First-principles data

Ba3Si4P6 (space group P21/m) | DFT-r2SCAN | K0: 55 GPa
Ba4Bi2O (space group I4mm) | r2SCAN+rVV10 | ΔEf: -1.7 eV per atom
InAsO3 (space group Pnma) | PBE0, of the electrons alone, at long wavelengths | birefringence: 0.069 | refractive index: 2.095
Nb8GaC4 (niobium gallium carbide) (space group C2/m, #12) | DFT-r2SCAN | K0: 207 GPa
Li2VF4 (space group Imma) | Boltzmann equation in r2SCAN+U | off-diagonal share of the phonon thermal conductivity at 300 K in an r2SCAN+U BTE calculation: 10.14 % | mean relative phonon linewidth at 300 K (BTE, r2SCAN+U): 4.56 %
Cu2SiTe2Se (space group Cmc2_1, #36) | DFT-r2SCAN | largest eigenvalue of κ_lat (r2SCAN, phonon BTE, T = 300 K): 5.17 W/(m K)
Ba2Sc2O5 (barium scandium oxide) (space group Pbam, #55) | a thermal average over PBEsol's bands (fitted to HSE06's) | conduction-band conductivity mass m*σ based on HSE06 band energies: 1.090 m₀
β-NaFeO2-type magnesium silicon nitride, temperature: 300, grain: 1000 | DFT-r2SCAN | lattice thermal conductivity along [001] at 300 K obtained by solving the BTE with r2SCAN force constants: 60.42 W/(m K); vs observed: thermal conductivity 21.9 W/(m K) (ceramic)
Zr2TiN2 (zirconium titanium nitride) (space group C2/m, #12), (101) surface plane | DFT-r2SCAN | specific surface energy: 1.9 J/m^2
Fe-Pt compound Fe5Pt3 (space group P4/mmm, #123) | DFT-r2SCAN | total magnetic moment per atom: 2.0 μB/atom
CsAgCu2Cl4 (space group I222) | r2SCAN+rVV10 | volumetric mass density: 3.85 g/cm³ | energy relative to the most stable decomposition products: 60 meV per atom | cohesive energy: 3.22 eV per atom
CaSn2O3 (calcium tin oxide) (space group Pnma, #62) | r2SCAN with independent particles and HSE06's gap | polarization-dependent absorption edge shift: 0.45 eV | electronic contribution to the relative permittivity at the independent-particle level: 5.00 | theoretical maximum solar cell efficiency for a film 500 nm thick: 8.4 % | α at λ = 589 nm: 0.00 per μm
MgCdGe2P4 (space group I-4) | HSEsol | total magnetic moment per atom: 0.0 μB/atom
ordered SrSe0.25S0.75 (space group C2/m, #12) | DFT-r2SCAN | volumetric mass density: 3.84 g/cm³ | energy relative to the most stable decomposition products: 6 meV per atom | cohesive energy: 4.76 eV per atom
tetradymite (Bi2Te2S) (space group R-3m) | r2SCAN+rVV10 | theoretical band gap: 0.6 eV; vs observed: band gap 0.22 eV (polycrystal, from the Seebeck coefficient against temperature)
NiPdTe (nickel palladium telluride) (space group Pnma, #62) | DFT-r2SCAN | phonon-limited resistivity at 300 K along the most conductive direction (r2SCAN): 19.27 μΩ cm
PuB2C (space group R-3m, #166) | r2SCAN, Reuss's bound at 300 K | r2SCAN Reuss-averaged bulk modulus at 300 K: 146.3 GPa
VLuO3 perovskite | DFT-r2SCAN | cell volume per atom: 11 A^3/atom
BaZn2(AsO4)2 (space group P21/c), temperature: 300 | Boltzmann equation in PBEsol | ratio of highest to lowest directional lattice thermal conductivity at 300 K from the Boltzmann transport equation with PBEsol: 1.27 | phonon ⟨Γ/ω⟩ at 300 K (PBEsol, BTE): 4.66 % | coherence fraction κC/κL at 300 K (PBEsol, BTE): 31.10 %
Zr4Al5 (space group I4/mmm) | anisotropic Eliashberg theory in r2SCAN | anisotropic Migdal–Eliashberg critical temperature Tc (r²SCAN, SOC-corrected where applicable): 1.4 K
ilmenite-type ZnSnO3 (space group R-3) | r2SCAN+U | K0: 170 GPa
Sc4GaS3 (space group I4/mmm) | linear response in r2SCAN | electron-phonon coupling constant: 0.22
Mg2ZnO3 (space group P-3m1), temperature: 300, mass of: Zn, mass: 24.3 | Boltzmann equation in r2SCAN+rVV10, with Zn's mass set to 24.3 | wave-like tunneling fraction of the lattice thermal conductivity at 300 K from the Boltzmann transport equation in r2SCAN with the mass of one element altered: 2.64 % | four-phonon scattering fraction for heat-carrying modes at 300 K from the Boltzmann transport equation with r2SCAN and an altered atomic mass for one element: 11.2 % | phonon mean free path at 50% cumulative lattice thermal conductivity at 300 K (BTE, r2SCAN, one element's mass changed): 21.6 nm | a-axis lattice thermal conductivity κ_lat at 300 K with mass substitution on one element (r2SCAN, phonon BTE): 27.86 W/(m K) | r2SCAN lattice thermal conductivity κ_lat in the b direction at 300 K from the Boltzmann transport equation with one element's mass altered: 27.86 W/(m K) | κL along c at 300 K (r2SCAN BTE, mass of one atomic species changed): 22.96 W/(m K)
ErCu2In (space group Fm-3m) | DFT-r2SCAN | cell volume per atom: 17 A^3/atom; vs observed: volume 17.58 Å³/atom (diffraction)
Sc2AsS (space group R-3m, #166) | DFT-r2SCAN | cell volume per atom: 19 A^3/atom
SrGd2O4 (strontium gadolinium oxide) (space group Pnma, #62) | DFT-r2SCAN | frequency of the lowest-lying optic mode at the zone centre: 53 cm⁻¹
Sc-Hf-Rh compound ScHfRh2 (space group Fm-3m, #225) | DFT-r2SCAN | root mean square Fermi velocity: 5.40 10⁵ m/s | plasma energy along the a direction: 5.86 eV | ωp (E ∥ b): 5.86 eV | Drude plasma frequency for E ∥ c: 5.86 eV
Pr-Ni compound Pr2Ni (space group C2/m, #12), (100) surface plane, no spin | DFT-r2SCAN | specific surface energy: 0.7 J/m^2
Sc2S3 (space group Fddd), (012) surface | DFT-r2SCAN | specific surface energy: 0.7 J/m^2
ordered GaAs0.25P0.75(100) surface (space group P-43m, #215) | DFT-r2SCAN | specific surface energy: 1.1 J/m^2
UFe2Si2 (uranium iron silicide) (space group I4/mmm, #139) | DFT-r2SCAN | volumetric mass density: 8.63 g/cm³ | energy relative to the most stable decomposition products: -39 meV per atom | cohesive energy: 5.25 eV per atom | DOS at EF: 0.48 per eV per atom
IGZO(11-20) surface (space group R3m, #160) | DFT-r2SCAN | valence band maximum below the vacuum level: 6.3 eV